First-principles data

Q: What does r²SCAN+rVV10 give for L21 MgNi2Sb?
A: The volume is 14.1 Å³/atom.
In the lab, it shows a volume of 13.84 Å³/atom (diffraction).

Q: What does r²SCAN give for a (010)-oriented orthorhombic ordered Mg0.875Cd0.125Ta2O6 surface (Fmmm)?
A: The surface energy is 1.24 J/m2.

Q: What does r²SCAN give for Sr2Hf7O16 (R-3)?
A: The calculated band gap is 5.02 eV.

Q: What does PBEsol give for monoclinic ZrTa3N6 (P21/m)?
A: The bulk modulus is 298 GPa.

Task: estimate the the study of a defect (r²SCAN, against HSE06's band edges) result for the point defect Co_i in monoclinic ordered CuInSe0.5S1.5 (C2).
Answer: defect's formation energy in mid-gap, under the growth that favours it 1.65 eV and interstitial's formation energy in mid-gap, from its element 1.65 eV

Q: What does r²SCAN give for the point defect N_i in hexagonal Nb2Mo2AlC3 (P63/mmc)?
A: The binding energy of one added N atom is 1.76 eV, the volume that one added N atom takes up is 1.7 Å³ and the change of the cell's net moment with one N atom added is 0.00 μB.

Q: What does r²SCAN (on a learned potential's structures, which DFT didn't relax again where its forces were small, with any size correction from that potential's own relaxations) give for cubic HfSiO4 (F-43m) (ion: Cu, by: interstitial, directions: 1) (remark: here with no correction for the supercell's size)?
A: The migration barrier for interstitial Cu along the easiest path is 0.9 eV.

Task: estimate the r²SCAN+rVV10 result for monoclinic InAlTe3 (Cc).
Answer: formation energy -0.47 eV/atom

Task: estimate the the study of doping limits (r²SCAN, against HSE06's band edges) result for wittichenite-type Cu3SbS3.
Answer: n-type doping limit below the conduction-band bottom 0.973 eV and p-type doping limit above the valence-band top 0.20 eV

Task: estimate the r²SCAN result for tetragonal MnPd14Sb (P4/mmm).
Answer: formation energy -0.21 eV/atom

Q: What does G₀W₀@r²SCAN give for rhombohedral CdAlAsSe (R3m)?
A: The calculated band gap by G0W0 is 2.33 eV.

Task: estimate the QSGW with the vertex result for orthorhombic ZnAlAsS (Pmn21).
Answer: band gap by QSGW with the vertex 3.06 eV and least direct gap by QSGW with the vertex 3.11 eV

Task: estimate the the study of a defect in HSE06 (in r²SCAN+rVV10's lattice) result for the point defect S_P in orthorhombic SnP2O6 (Pbca).
Answer: defect's donor level by HSE06, below the conduction-band bottom 3.18 eV, defect's acceptor level by HSE06, above the valence-band top 1.70 eV and defect's deepest level by HSE06, from the nearer band edge 1.70 eV

Q: What does r²SCAN give for double perovskite Sr2LuNbO6?
A: The shear modulus is 84 GPa and the Young's modulus is 213 GPa.

Task: estimate the HSE06 result for hexagonal Sc3GeN2 (P63/mmc).
Answer: calculated band gap 0.00 eV

Q: What does r²SCAN give for monoclinic Co23Rh24PdAs24 (Pm) (remark: the magnetic order is undecided)?
A: The largest atomic moment is 0.98 μB, the magnetisation is 0.23 T, the size of the spin polarisation at Fermi level is 47 % and the lead of parallel spins over the best other order is 4 meV per magnetic atom.

Task: estimate the r²SCAN+rVV10 result for tetragonal SrPd2Zn2 (I4/mmm).
Answer: elongation of the equilibrium shape 1.11, flatness of the equilibrium shape 1, mean surface energy of the equilibrium shape 1.168 J/m², formation energy of a 5 nm particle -0.393 eV per atom and sphericity of the equilibrium shape 0.95

Q: What does r²SCAN give for Sc3In2Ga (P4/mmm)?
A: The shear modulus is 40 GPa and the Young's modulus is 102 GPa.

Task: estimate the r²SCAN result for a (10-12)-oriented trigonal Pr3Al4Si6 surface (P-3m1).
Answer: surface energy 0.84 J/m2

Q: What does r²SCAN+rVV10 give for orthorhombic Sc11Co4In9 (Cmmm)?
A: The bulk modulus is 84 GPa.

Task: estimate the r²SCAN+rVV10 result for a (10-1)-oriented monoclinic Eu2Zn2As3 surface (C2/m).
Answer: surface energy 0.68 J/m2

Q: What does HSE06 give for clinopyroxene CaZnGe2O6 (C2/c)?
A: The calculated least direct gap is 4.70 eV, the calculated band gap with spin-orbit coupling is 4.55 eV, the density is 4.76 g/cm³ and the energy above competing phases is 18 meV/atom.

Task: estimate the r²SCAN result for triclinic Ca12(SeO)(O2)5F12 (P1).
Answer: bulk modulus 84 GPa

Q: What does r²SCAN+U+rVV10 give for a (01-12)-oriented rhombohedral CuFeO3 surface (R-3)?
A: The ionization energy is 6.11 eV.